table salt (NaCl) by revPBE → static dielectric constant 7.6; vs lab value: static permittivity = 5.9 (halite, at 1 MHz)
orthorhombic perovskite strontium plumbate by MS2 → volume 14.8 Å³/atom; vs lab value: volume = 14.54 Å³/atom (diffraction)